DFT results

Q: What does HSE06@PBE give for tetragonal MgSnO<sub>2</sub> (P4mm)?
A: The calculated electronic band gap is 2.43 eV.

Task: estimate the LDA result for monoclinic Al<sub>2</sub>Ga<sub>2</sub>SiO<sub>8</sub> (C2/m) (+1.6% uniaxial strain along [100], other dimensions held).
Answer: CBM effective mass 0.38 m0

Task: estimate the PET-OMAD-S (machine-learned potential) result for Fe2Si3 (P-4c2) (+0.75% uniaxial strain along [100]) (remark: doubtful).
Answer: E<sub>strained</sub> − E<sub>unstrained</sub> -0.604 meV/atom and longitudinal stress in uniaxial tension (+) or compression (−) 1.313 GPa

Task: estimate the PBE0@PBE result for tetragonal K<sub>5</sub>Cl<sub>4</sub>I (P4/mmm).
Answer: calculated electronic band gap 5.54 eV

Task: estimate the PBEsol result for cubic Heusler Ni<sub>2</sub>MnGa (remark: doubtful: it includes the strain energy of another functional's geometry).
Answer: enthalpy of formation -0.26 eV/atom
As measured, Ni2MnGa (Fm-3m) has a formation enthalpy of -0.309 eV per atom (give or take 0.04, by high-temperature direct reaction calorimetry).

Task: estimate the PET-MAD-S 1.6 (machine-learned potential) result for tetragonal SrAgSeH (P4/nmm).
Answer: c<sub>44</sub> 26.04 GPa, Poisson's ratio ν<sub>H</sub> in the Hill approximation 0.277, polycrystalline P-wave velocity 3.747 km s⁻¹, v<sub>t</sub> (polycrystal) 2.080 km s⁻¹ and elastic Debye temperature θ<sub>D</sub> 254.3 K

Task: estimate the vdW-DF-cx result for orthorhombic NiCoPt<sub>2</sub> (Cmmm).
Answer: magnetic moment 0.79 μ_B/atom

Q: What does HSE06@PBE give for CaZn3O4 (Amm2)?
A: The calculated electronic band gap is 2.88 eV.